Calculated properties

lanthanum calcium oxyborate (Ca$_{4}$LaO(BO$_{3}$)$_{3}$) in #8 was studied in HSE06+D3, where its C$_{33}$ equals 166 GPa, its C$_{44}$ equals 33.4 GPa and its C$_{66}$ equals 50.2 GPa.
potassium tetracyanocadmate (K$_{2}$Cd(CN)$_{4}$) in #227 was studied in GGA-PBE, where its C$_{33}$ equals 20.3 GPa, its C$_{44}$ equals 3.0 GPa and its C$_{66}$ equals 3.0 GPa.
In the lab, NaClO3 (P213) shows a C44 of 11.56 GPa (single crystal). Within revPBE+D3, NaClO3 in P213 is found to have a C$_{33}$ of 52.4 GPa, a C$_{44}$ of 11.6 GPa and a C$_{66}$ of 11.6 GPa.
Within GGA-PBEsol, double hexagonal close-packed lanthanum is found to have a C$_{33}$ of 60.1 GPa, a C$_{44}$ of 15.8 GPa and a C$_{66}$ of 17.9 GPa.
Within vdW-DF-cx, C49 zirconium disilicide is found to have a C$_{33}$ of 288 GPa, a C$_{44}$ of 111 GPa and a C$_{66}$ of 114 GPa.
Within r²SCAN, Bi$_{2}$Ge$_{3}$O$_{9}$ in #176 is found to have a C$_{33}$ of 74.1 GPa, a C$_{44}$ of 29.5 GPa and a C$_{66}$ of 46.8 GPa.
hexagonal nickel(II) sulfide was studied in AM05, where its C$_{33}$ equals 246 GPa, its C$_{44}$ equals 12.3 GPa and its C$_{66}$ equals 23.9 GPa.
Within r2SCAN0, alpha-boron suboxide is found to have a C$_{33}$ of 502 GPa, a C$_{44}$ of 196 GPa and a C$_{66}$ of 256 GPa.
LiAlSi$_{2}$O$_{6}$ in #15 was studied in RPBE, where its C$_{33}$ equals 243 GPa, its C$_{44}$ equals 90.1 GPa and its C$_{66}$ equals 54.6 GPa.
Within revPBE+D3, delta′-LiAl$_{3}$ is found to have a C$_{33}$ of 155 GPa, a C$_{44}$ of 51.8 GPa and a C$_{66}$ of 51.8 GPa.
rhombohedral boron carbide was studied in vdW-DF2, where its C$_{33}$ equals 520 GPa, its C$_{44}$ equals 157 GPa and its C$_{66}$ equals 202 GPa.
In experiments on Cs2AgBiBr6 (Fm-3m), the C44 is 10.1 GPa (single crystal, 293 K, Brillouin light scattering). Cs2AgBiBr6 in Fm-3m was studied in MS2, where its C$_{33}$ equals 40.0 GPa, its C$_{44}$ equals 7.7 GPa and its C$_{66}$ equals 7.7 GPa.
In the lab, Ca3Al2Si3O12 (Ia-3d) shows a C44 of 102.9 GPa (grossular garnet, single crystal, 300 K). Within revTPSS, Ca$_{3}$Al$_{2}$Si$_{3}$O$_{12}$ in #230 is found to have a C$_{33}$ of 306 GPa, a C$_{44}$ of 97.1 GPa and a C$_{66}$ of 97.1 GPa.
Within PBE0, half-Heusler titanium cobalt antimonide is found to have a C$_{33}$ of 308 GPa, a C$_{44}$ of 78.7 GPa and a C$_{66}$ of 78.7 GPa.
CsCl-type ruthenium aluminide was studied in SCAN, where its C$_{33}$ equals 378 GPa, its C$_{44}$ equals 139 GPa and its C$_{66}$ equals 139 GPa.
Within PBE0, C15 CaAl$_{2}$ is found to have a C$_{33}$ of 121 GPa, a C$_{44}$ of 38.2 GPa and a C$_{66}$ of 38.2 GPa.
Measurements on Mg3Al2Si3O12 (Ia-3d) find a C44 of 90 GPa (pyrope, garnet, single crystal, 298 K). Within PBE+D3, Mg$_{3}$Al$_{2}$Si$_{3}$O$_{12}$ in #230 is found to have a C$_{33}$ of 285 GPa, a C$_{44}$ of 88.3 GPa and a C$_{66}$ of 88.3 GPa.
When Fe (Im-3m) is measured, the C44 is 112 GPa (bcc, single crystal, 298 K). Within r²SCAN, bcc iron is found to have a C$_{33}$ of 226 GPa, a C$_{44}$ of 99.6 GPa and a C$_{66}$ of 99.6 GPa.
Ti2SnC MAX phase in P63/mmc was studied in vdW-DF-cx, where its C$_{33}$ equals 278 GPa, its C$_{44}$ equals 105 GPa and its C$_{66}$ equals 95.3 GPa.
InNbO4 in P2/c was studied in GGA-PBE, where its C$_{33}$ equals 264 GPa, its C$_{44}$ equals 63.8 GPa and its C$_{66}$ equals 45.1 GPa.
Within HSEsol, B1 calcium selenide is found to have a C$_{33}$ of 121 GPa, a C$_{44}$ of 29.4 GPa and a C$_{66}$ of 29.4 GPa.
Experimentally, CrB2 (P6/mmm) has a C33 of 343.3 GPa (single crystal, 300 K, rectangular parallelepiped resonance), a C44 of 143.1 GPa (single crystal, 300 K, rectangular parallelepiped resonance) and a C66 of 233.2 GPa (single crystal, 300 K, rectangular parallelepiped resonance). AlB2-type CrB2 in P6/mmm was studied in BEEF-vdW, where its C$_{33}$ equals 412 GPa, its C$_{44}$ equals 156 GPa and its C$_{66}$ equals 237 GPa.
As measured, ReB2 (P63/mmc) has a C33 of 1023 GPa (hexagonal ReB2 type, 295 K, resonant ultrasound spectroscopy), a C44 of 269 GPa (hexagonal ReB2 type, 295 K, resonant ultrasound spectroscopy) and a C66 of 241 GPa (hexagonal ReB2 type, 295 K, resonant ultrasound spectroscopy). Within vdW-DF2, hexagonal rhenium diboride in #194 is found to have a C$_{33}$ of 908 GPa, a C$_{44}$ of 220 GPa and a C$_{66}$ of 231 GPa.
Within revPBE+D3, sursassite Mn$_{2}$Al$_{3}$Si$_{3}$O$_{11}$(OH)$_{3}$ (remark: D3 may have made this false) is found to have a C$_{33}$ of 269 GPa, a C$_{44}$ of 61.9 GPa and a C$_{66}$ of 86.5 GPa.
Experiment gives TiC (Fm-3m) a C44 of 175 GPa. Within AM05, cubic titanium carbide is found to have a C$_{33}$ of 562 GPa, a C$_{44}$ of 173 GPa and a C$_{66}$ of 173 GPa.
rock-salt strontium selenide was studied in GGA-PBE, where its C$_{33}$ equals 93.1 GPa, its C$_{44}$ equals 21.3 GPa and its C$_{66}$ equals 21.3 GPa.
jadarite NaLiHSiB$_{3}$O$_{8}$ was studied in RPBE, where its C$_{33}$ equals 114 GPa, its C$_{44}$ equals 26.7 GPa and its C$_{66}$ equals 25.5 GPa.
chalcopyrite zinc tin arsenide was studied in BEEF-vdW, where its C$_{33}$ equals 77.2 GPa, its C$_{44}$ equals 38.5 GPa and its C$_{66}$ equals 38.5 GPa.
FeSiO3 in Pbca was studied in r2SCAN0, where its C$_{33}$ equals 147 GPa, its C$_{44}$ equals 55.4 GPa and its C$_{66}$ equals 66.5 GPa.
Experimentally, LiF (Fm-3m) has a C44 of 63.64 GPa (NaCl type, single crystal, 298 K). lithium fluoride (LiF) in #225 was studied in PBE+D3, where its C$_{33}$ equals 132 GPa, its C$_{44}$ equals 64.1 GPa and its C$_{66}$ equals 64.1 GPa.
Within revPBE, spinel ZnCr2S4 in Fd-3m is found to have a C$_{33}$ of 124 GPa, a C$_{44}$ of 44.6 GPa and a C$_{66}$ of 44.6 GPa.
In the lab, FeF2 (P42/mnm) shows a C33 of 184 GPa (1.5 K). rutile-type iron(II) fluoride was studied in rVV10, where its C$_{33}$ equals 169 GPa, its C$_{44}$ equals 32.1 GPa and its C$_{66}$ equals 73.5 GPa.